DFT (PBEsol) predicts that TiCu [No. 187] (-1.6% biaxial strain in the (0001) plane) has a unit-cell edge length a of 2.613 angstrom, a c-axis lattice parameter of 4.571 angstrom, a theoretical density of 6.847 g cm⁻³, a mean nearest-neighbour distance of 2.613 angstrom, a minimum first-shell distance around Cu of 2.613 angstrom and a d_max from Cu to its first coordination shell of 2.738 angstrom. As measured, unstrained TiCu (amorphous) has a density of 6.25 g/cm³.
DFT (PBE) predicts that Ta4Nb3C7 [R-3m] (+3% biaxial strain in the (0001) plane) has a density of electronic states g(E) within roughly 0.4 eV on either side of the Fermi level of 0.338 states/eV per atom.
DFT (PBE) predicts that ordered Ga0.75Al0.25Sb0.125As0.875 [No. 156] (remark: doubtful: it includes the strain energy of another functional's geometry) has a heat of formation of -0.33 eV/atom.
MACE-MPA-0 (machine-learned potential) predicts that WNiGe [P4/nmm] has a volume of 13.4 Å³ per atom.
GFN1-xTB (tight binding) gives SnGeSi4 [No. 44] (-2.25% biaxial strain in the (001) plane, other dimensions held) a min. optical phonon freq. at Γ (imag. as negative) of 34.34 cm⁻¹.
MACE-MPA-0 (machine-learned potential) gives CoNiSi4 [No. 166] (+2% uniaxial strain along [11-20]) a volume of 13.3 Å³ per atom.
DFT (PBEsol) gives Pb3Ta2O8 [No. 5] a computed smallest direct gap of 3.018 eV.
r2SCAN meta-GGA predicts that a two-dimensional crystal of WS2 (+0.5% uniaxial strain along a shortest lattice vector) has an IP of 5.90 eV.
mBJ predicts that BaPbSn2O6 [No. 8] (remark: doubtful) has a direction-averaged hole mass mh (harmonic mean) of 1.998 m0.
LAK gives Sn2CSi [P-4m2] a density of electronic states g(E) within roughly 0.2 eV on either side of the Fermi level of 0.039 states/eV per atom.
PBE+D3(BJ) gives Bi5SbSe6 [No. 156] a volume of 28.8 Å³ per atom.
MEAM (force field) predicts that rock-salt TiC [Fm-3m] (+1% uniaxial strain along [001]) has a volume of 10.9 Å³ per atom. Measurements on unstrained TiC (Fm-3m) find a volume of 10.13 Å³/atom (diffraction).